1. MoTa₅C₃N₃ in Imm2: DFT (PBEsol) formation energy -0.75 eV/atom
2. Ca3SbN in Pm-3m, +1% uniaxial strain along [110]: HSE06@PBE calculated minimum vertical band gap 1.314 eV
3. MoVN₂ in P4/mmm, pressure: 3 GPa: DFT (PBEsol) relative change in volume ΔV/V0 -0.880 %
4. SnBa₃O₄, two-dimensional structure, uniaxial strain of +2% parallel to the shortest primitive vector: DFT (PBE) energy difference ΔE with respect to the unstrained lattice 1.340 meV per atom, in-plane uniaxial stress (+ tensile, − compressive) 0.485 N/m
5. dicopper tin trisulfide in Cc: DFT (PBE) lattice parameter a 6.710 angstrom, unit cell dimension b 11.62 angstrom, c 6.741 angstrom, volumetric mass density 4.590 g/cm3, mean distance to the closest neighbouring atom 2.337 angstrom, lattice parameter β (conventional cell) 109.7 °; vs measured: a = 6.653, b = 11.537, c = 6.665 Å (single crystal, single-crystal X-ray diffraction, on the paper's own axes), density = 4.708 g/cm³ (monoclinic, single crystal, X-ray density)
6. ordered Hf₀.₂₅Ti₀.₇₅O₂ in C222, uniaxially strained by +0.75% along [100]: DFT (LDA) energy difference ΔE with respect to the unstrained lattice 0.323 meV per atom, σ (uniaxial, tension positive) 1.193 GPa
7. rock-salt indium nitride, +1.5% shear deformation between [110] and [001]: DFT (PBEsol) density of states at the Fermi level 0.005 states/eV per atom, energy difference ΔE with respect to the unstrained lattice 1.094 meV per atom, shear stress τ 1.871 GPa
8. WSnO₅ in I4mm: DFT (PBE) average electron effective mass 1.00 m_e
9. GaSc₅LaN₇ in Cm: DFT (PBEsol) volumetric mass density 5.231 g/cm3, mean distance to the closest neighbouring atom 2.149 angstrom, lattice parameter a 10.62 angstrom, unit cell dimension b 3.177 angstrom, c 10.11 angstrom, lattice parameter β (conventional cell) 98.14 °
10. Na3PS4 in P-421c: HSE06@PBE calculated minimum vertical band gap 3.209 eV; vs measured: band gap = 4.05 eV (powder, UV-vis diffuse reflectance)
11. SbTaF₈ in P2/m: SevenNet-0+D3(BJ) (machine-learned potential) (remark: without LO-TO splitting) maximum zone-center phonon frequency (no LO-TO splitting) 681 cm^-1
12. SiGe7 in P3m1: GFN1-xTB (tight binding) frequency of the lowest Γ-point optical mode (negative values denote imaginary frequencies) 42.95 cm^-1
13. Au₄O₃S₃ in C2, under biaxial strain of +1% in the (001) plane: DFT (LDA) (remark: doubtful: the gap is so narrow that the bands may be inverted) orientationally averaged effective hole mass (harmonic average) 2.518 m_e
14. cubic perovskite barium titanate, uniaxially strained by -2.4% along [111]: DFT (PBEsol) energy difference ΔE with respect to the unstrained lattice 7.101 meV per atom, σ (uniaxial, tension positive) -7.684 GPa
15. cadmium gallate in Cc, in the unit cell of PbGa₂O₄: HSE06@PBE calculated band gap Eg 2.90 eV; vs measured: unstrained CdGa2O4 (Fd-3m): band gap = 3.5 eV (powder, diffuse reflectance)
16. ordered Sn₀.₃₁₂₅Ge₀.₆₈₇₅ in Pm, under biaxial strain of +1.6% in the (001) plane: DFT (r2SCAN) distance from germanium to the furthest atom in its first coordination sphere 2.673 angstrom, strain perpendicular to the (001) plane -0.550 %
17. Si4CSn3 in Pm: DFT (r2SCAN) atomic volume 22.0 A^3/atom
18. VTiHf₂N₄ in P4mm, uniaxially strained by -1.2% along [100]: PET-OMat-S (machine-learned potential) energy difference ΔE with respect to the unstrained lattice 1.757 meV per atom, σ (uniaxial, tension positive) -4.289 GPa
19. Zn₃Cd₃SSe₅ in P3m1: PW91 calculated minimum vertical band gap 0.652 eV
20. ordered Sn₀.₁₂₅Ge₀.₁₂₅Si₀.₇₅ in R3m: DFT (r2SCAN) frequency of the lowest Γ-point optical mode (negative values denote imaginary frequencies) 96.36 cm^-1
21. Ti₂SSe₂Te in P3m1, under biaxial strain of +3% in the (0001) plane: optB88-vdW (remark: doubtful) mean density of states in a window of roughly ±0.2 eV centred on EF 0.506 states/eV per atom
22. AuCu3-type YIn3 in Pm-3m: DFT (PBE) (remark: doubtful) mean Fermi velocity ⟨vF⟩ 7.370 10⁵ m/s
23. α-Ga4GeO8 in C2/m, at 6 GPa: DFT (PBE) orientationally averaged effective hole mass (harmonic average) 3.313 m_e
24. AlYSc₄N₆ in C2: DFT (r2SCAN) formation energy -1.90 eV/atom
25. gallium antimonate in P3₁21: MACE-MPA-0 (machine-learned potential) incompressibility 25 GPa
26. Hg4ZnS5 in R3m: PBE+D3 atomic volume 24.7 A^3/atom
27. fcc cobalt: WC c11 323.7 GPa, c12 207.6 GPa, c44 167.5 GPa, VRH Poisson's ratio 0.306, vL (polycrystal) 6.488 km s⁻¹, transverse sound velocity vt of the polycrystalline aggregate 3.429 km s⁻¹; vs measured: C11 = 225 GPa (298 K), C12 = 160 GPa (298 K), C44 = 92 GPa (298 K), Poisson's ratio = 0.337 (β (fcc), 298 K); Co (P63/mmc): transverse speed of sound = 3.1 km/s (293 K); Co (hcp, P63/mmc): longitudinal speed of sound = 5798 m/s, or 5.798 km/s (polycrystal)
28. Ti₂NiCo₃ in Amm2: TPSS (remark: doubtful: it includes the strain energy of another functional's geometry) formation energy -0.27 eV/atom
29. Sn2Si3 in R-3m, on the lattice of Ge2Si3: DFT (PBEsol) (remark: without LO-TO splitting) maximum zone-center phonon frequency (no LO-TO splitting) 530 cm^-1
30. wurtzite aluminum antimonide: GW (G0W0@PBE) calculated minimum vertical band gap 1.440 eV; vs measured: AlSb (zincblende, F-43m): smallest direct gap = 2.2 eV (300 K)
31. titanium dioxide (anatase), pressure: 4 GPa: GFN1-xTB (tight binding) atomic volume 9.8 A^3/atom; vs measured: TiO2 (I41/amd) at ambient pressure: volume = 11.17 Å³/atom (diffraction)
32. vanadium disulfide in Pa3̄: DFT (r2SCAN) maximum local spin moment 2.243 μ_B